Computed values

Calculations on ZrHf [P-6m2] (at a pressure of 1.5 GPa) with DFT (PBE) yield a frequency of the lowest Γ-point optical mode (negative values denote imaginary frequencies) of 84.12 cm^-1.
Calculations on SnC2O6 [C222] with DFT (PBE) yield a frequency of the lowest Γ-point optical mode (negative values denote imaginary frequencies) of -260.4 cm^-1.
Calculations on wurtzite ZnO [P63mc] (+1.6% uniaxial strain along [1-100]) with r2SCAN+D3(BJ)-ATM yield a frequency of the lowest Γ-point optical mode (negative values denote imaginary frequencies) of 91.26 cm^-1.
With DFT (PBE), we obtain for a 2D slab of GaHO2 (constrained to the AuHO2 lattice) a frequency of the lowest Γ-point optical mode (negative values denote imaginary frequencies) of 143.0 cm^-1.
With MACE-MPA-0 (machine-learned potential), we obtain for Nb2Hf3Ti2C7 [Imm2] a frequency of the lowest Γ-point optical mode (negative values denote imaginary frequencies) of 99.87 cm^-1.
As measured, PbZr0.5Ti0.5O3 (alloy, P4mm) has a refractive index of 2.54 (film, ellipsometry at 633 nm). As measured, PbZr0.5Ti0.5O3 (perovskite, P4mm) has an electronic permittivity of 5.64 (film, spectroscopic ellipsometry). With DFT (PBEsol), we obtain for PZT 50/50 (Pb2ZrTiO6) [P4mm] (-3% biaxial (100) strain at constant perpendicular cell length) a frequency of the lowest Γ-point optical mode (negative values denote imaginary frequencies) of -67.24 cm^-1, a mean clamped-ion dielectric constant of 6.848 and a zero-frequency electronic refractive index (directional average) of 2.617.
Calculations on Zn2CdMgO4 [Pm] with MACE-MPA-0 (machine-learned potential) yield a frequency of the lowest Γ-point optical mode (negative values denote imaginary frequencies) of 45.55 cm^-1.
When GaP (cubic, F-43m) at ambient pressure is measured, the electronic permittivity is 9.1. Calculations on gallium phosphide (GaP) [P6_3mc] (at a pressure of 10 GPa) with DFT-LDA yield a frequency of the lowest Γ-point optical mode (negative values denote imaginary frequencies) of 60.99 cm^-1 and a mean clamped-ion dielectric constant of 9.999.
Calculations on a 2D slab of antimony triiodide (SbI3) (+0.8% equibiaxial in-plane strain) with DFT (r2SCAN) yield a frequency of the lowest Γ-point optical mode (negative values denote imaginary frequencies) of 22.18 cm^-1.
With MACE-MPA-0 (machine-learned potential), we obtain for AlTaN2 [P-3m1] a frequency of the lowest Γ-point optical mode (negative values denote imaginary frequencies) of 133.8 cm^-1.
Calculations on ZrHf2S6 [R-3] (+2% biaxial (0001) strain at constant perpendicular cell length) with vdW-DF-cx yield a frequency of the lowest Γ-point optical mode (negative values denote imaginary frequencies) of 53.25 cm^-1.
With RPBE, we obtain for marcasite-type ruthenium diarsenide [Pnnm] (+1.5% uniaxial strain parallel to [010]) a frequency of the lowest Γ-point optical mode (negative values denote imaginary frequencies) of 123.5 cm^-1.
Calculations on rutile tin dioxide [P4_2/mnm] with SevenNet-l3i5+D3(BJ) (machine-learned potential) yield a frequency of the lowest Γ-point optical mode (negative values denote imaginary frequencies) of 98.59 cm^-1.
Calculations on Si2GeSn [P-4m2] (-3% uniaxial strain along [001], other dimensions held) with DFT (PBEsol) yield a frequency of the lowest Γ-point optical mode (negative values denote imaginary frequencies) of 61.97 cm^-1.
Calculations on In2PAs [I-42d] with DFT (PBEsol) yield a frequency of the lowest Γ-point optical mode (negative values denote imaginary frequencies) of 54.60 cm^-1.
Calculations on Au2KRb [Fm-3m] (at a pressure of 4 GPa) with optB88-vdW yield a frequency of the lowest Γ-point optical mode (negative values denote imaginary frequencies) of 50.60 cm^-1.
Calculations on α-titanium [P6_3/mmc] ((0001)-plane biaxial strain: +1%) with DFT (r2SCAN) yield a frequency of the lowest Γ-point optical mode (negative values denote imaginary frequencies) of 150.4 cm^-1.
With PBE+D3(BJ), we obtain for BiAsSeTe2 [R3m] (constrained to the BiSbSeTe2 lattice) a frequency of the lowest Γ-point optical mode (negative values denote imaginary frequencies) of 38.24 cm^-1.
With DFT (PBEsol), we obtain for Sn2SSe [R-3m] (on the lattice of Pb2SSe) a frequency of the lowest Γ-point optical mode (negative values denote imaginary frequencies) of -67.55 cm^-1.
Calculations on PbAu2 [Fd-3m] with DFT (PBEsol) yield a frequency of the lowest Γ-point optical mode (negative values denote imaginary frequencies) of -27.23 cm^-1.
Calculations on InPdCuAg [F-43m] with DFT (PBEsol) yield a frequency of the lowest Γ-point optical mode (negative values denote imaginary frequencies) of 119.5 cm^-1.
Calculations on ZrTa2B3 [P-3m1] with MACE-MPA-0 (machine-learned potential) yield a frequency of the lowest Γ-point optical mode (negative values denote imaginary frequencies) of 120.8 cm^-1.
With SCAN, we obtain for trigonal tellurium a frequency of the lowest Γ-point optical mode (negative values denote imaginary frequencies) of 77.85 cm^-1.
Calculations on ZnCdSeTe [R3m] with DFT-LDA yield a frequency of the lowest Γ-point optical mode (negative values denote imaginary frequencies) of 38.93 cm^-1.